Computed values

crystal  symmetry  experiment  functional  result
cobalt(II) fluoride  Pa-3  CoF2 (P42/mnm): volume = 11.68 Å³/atom (diffraction)  r2SCAN+U  volume 10.7 A^3/atom
Co3MnSe4  P-4m2  -  r2SCAN+rVV10  maximum atomic magnetic moment μ_max 4.19 Bohr magnetons; net magnetization 0.00 T; energy change from FM to the most stable non-FM ordering -192 meV per magnetic atom